crystal	space group	functional	calculated energy band gap [eV]	observed
monoclinic Br8 K1 Pu1 Sr2	P2/m	HSE06 hybrid DFT	3.45	-
orthorhombic Ba2 Ga1 Te5 Zr1	Cmc2_1	HSE06 hybrid DFT	0.00	-
triclinic C4H14N2O10Te2V2	P-1	HSE06 hybrid DFT	4.18	-
cubic C1 O2	Pa-3	HSE06 hybrid DFT	8.73	-
monoclinic Fe1 Ge2 Mg1 O6	C2/c	HSE06 hybrid DFT	1.79	-
orthorhombic H1 Li1 Se1	Ama2	r2SCAN meta-GGA	3.17	-
Sr6Sn2Si	P-62m	HSE06 hybrid DFT	0.00	-
hexagonal Au1 Nb1 Se2	P6_3/mmc	HSE06 hybrid DFT	0.00	-
Y3PTe2	P-3m1	HSE06 hybrid DFT	0.00	-
monoclinic C20H10Cl2N2	C2/c	r2SCAN+rVV10	1.78	-
SrAgSnTe3	P21/m	HSE06 hybrid DFT	0.00	-
orthorhombic Mg2 S2 Se1 Zn1	Cmc2_1	HSE06 hybrid DFT	3.81	-
tetragonal Cd1 Se2 Zn1	I-42d	HSE06 hybrid DFT	1.90	Cd1 Se2 Zn1 (alloy, F-43m): band gap = 2.1 eV (experimental value quoted from Adachi's 2009 compilation)
tetragonal In2 Pd1 Si1 Sr1	I4mm	HSE06 hybrid DFT	0.00	-
monoclinic Br6 Ca1 Os1	C2/m	HSE06 hybrid DFT	1.51	-
triclinic O6 Ta1 Ti1 V2	P1	HSE06 hybrid DFT	2.07	-
α-CdSO4	-	HSE06 hybrid DFT	5.26	-
CsZn4P3	P4/mmm	HSE06 hybrid DFT	0.89	-
Ca5Co2N6	C2/c	HSE06 hybrid DFT	1.66	-
Y6TeO12	R-3	GW (G₀W₀@r2SCAN)	5.49	-
LaCrSe3	Pnma	HSE06 hybrid DFT	0.60	-
hexagonal Se2 Te4 W3	P-6m2	HSE06 hybrid DFT	0.71	-
orthorhombic F4 K1 Na1 Rb1	Cmc2_1	HSE06 hybrid DFT	2.16	-
tetragonal Cr1 Fe2 Ru1	P4/mmm	r2SCAN meta-GGA	0.00	-
Sn4SiTe6	Cc	HSE06 hybrid DFT	0.97	-
orthorhombic Ce1 Ru1 S3	Pnma	HSE06 hybrid DFT	1.04	-
orthorhombic Bi2 Cs2 Pd1	Cmcm	HSE06 hybrid DFT	1.02	-
orthorhombic Ce1 O4 Sc1 Sr1	Cmc2_1	HSE06 hybrid DFT	3.93	-
orthorhombic Ag5 La1 Mg7	Imm2	r2SCAN meta-GGA	0.00	-
orthorhombic Cl1 Cr2 F1 O2	Pmm2	HSE06 hybrid DFT	3.67	-
orthorhombic O3 Ti1 Tl2	Pnma	HSE06 hybrid DFT	2.82	-
monoclinic Ca3 Cu4 Mg2	C2/m	r2SCAN meta-GGA	0.00	-